Crystal; Symmetry; Case; measured; Method; Result
BaAgBiTe3; P21/m; -; -; r²SCAN; "a-axis length 9.402 Å; lattice constant b 4.574 Å; c-axis length 10.07 Å; D_calc 6.607 g/cc; average nearest-neighbor distance 3.071 Å; angle between the a and c axes of the conventional cell 103.6 °"
C4H8N10O8; P-1, #2; -0.8% equibiaxial strain in (010); C4H8N10O8 (P-1): a = 5.769, b = 7.321, c = 8.406 Å (single crystal, 296 K, single-crystal X-ray diffraction, on the paper's own axes); r2SCAN+D3(BJ); "a-axis length 5.720 Å; lattice constant b 7.317 Å; c-axis length 8.116 Å; D_calc 1.914 g/cc; average nearest-neighbor distance 1.197 Å; minimum first-shell distance around C 1.312 Å"
Y-Co-Sn compound Y3Co2Sn3; C2/m, #12; -; -; r²SCAN; "a-axis length 16.48 Å; lattice constant b 4.355 Å; c-axis length 5.042 Å; D_calc 6.905 g/cc; average nearest-neighbor distance 2.725 Å; angle between the a and c axes of the conventional cell 100.0 °"
scandium niobium boride Sc2NbB6; P6/mmm, #191; -; -; r²SCAN; "a-axis length 5.398 Å; c-axis length 3.440 Å; D_calc 4.738 g/cc; average nearest-neighbor distance 2.020 Å; minimum first-shell distance around B 1.786 Å; maximum first-shell bond length around boron 1.827 Å"
Ir-In-Pb compound Ir4In3Pb3; P2/m, #10; -; -; r²SCAN; "a-axis length 5.556 Å; lattice constant b 4.617 Å; c-axis length 8.069 Å; D_calc 13.92 g/cc; average nearest-neighbor distance 2.759 Å; angle between the a and c axes of the conventional cell 90.02 °"
GeS2; I-42d; -1.5% uniaxial strain along [001]; "unstrained GeS2 (II, I-42d): a = 5.48, c = 9.14 Å; unstrained GeS2 (phase not stated): density 2.94 g/cm³ (287 K)"; HSE; "a-axis length 5.777 Å; c-axis length 8.875 Å; D_calc 3.067 g/cc; average nearest-neighbor distance 2.225 Å; minimum first-shell distance around S 2.225 Å; maximum first-shell bond length around sulfur 2.225 Å"
HfPdNi2Si4; Pm; -; -; GGA-PBEsol; "a-axis length 5.310 Å; lattice constant b 3.663 Å; c-axis length 5.704 Å; D_calc 7.880 g/cc; average nearest-neighbor distance 2.357 Å; angle between the a and c axes of the conventional cell 102.2 °"
BGaP2; P3m1, #156; -0.8% equibiaxial strain in (11-20); -; r²SCAN; "a-axis length 3.491 Å; c-axis length 11.74 Å; D_calc 3.797 g/cc; average nearest-neighbor distance 2.089 Å; minimum first-shell distance around Ga 2.237 Å; maximum first-shell bond length around gallium 2.326 Å"